Simulation summary

Calculations on α-quartz silica (ε_biax = -3% in the (0001) plane) with PET-MAD-S 1.6 (machine-learned potential) yield a V/N of 12.0 Å3/atom. As measured, unstrained SiO2 (P3221) has a volume of 12.56 Å³/atom (298 K, diffraction).
Calculations on zinc-blende BP in F-43m with GW (G₀W₀@LDA) yield a theoretical band gap of 2.04 eV. Experiment gives BP (F-43m) a band gap of 2.2 eV (powder, optical spectroscopy).